With hybrid DFT (HSE06), we obtain for tetragonal CaFeNiAs2 (I-4m2, tetragonal) (remark: not the ground state) a magnetic moment of 0.59 μ_B/atom. In experiments on CaFeNiAs2 (alloy, I4/mmm), the saturation moment per atom is 0.04 μB (1.8 K, SQUID magnetization isotherm).
Calculations on the hexagonal TiCrAs(10-10) surface (P-62m, hexagonal) (22.7 Å thick film) with DFT (PBEsol) yield a magnetic moment of 0.14 μ_B/atom.
Calculations on a (10-10) film of KCoCl3 (≈12-Å-thick layer with the outermost K substituted by Cs, indices in the ordered crystal's lattice basis) with DFT (r2SCAN) yield a magnetic moment of 0.60 μ_B/atom.
With DFT (r2SCAN), we obtain for the (010) surface of Fe2Pt3 (Fdd2) (12.9 Å film) (remark: doubtful: the cells may differ in a second way, such as a distortion that only some of them made, so their differences needn't come from the stated change) a magnetic moment of 1.52 μ_B/atom.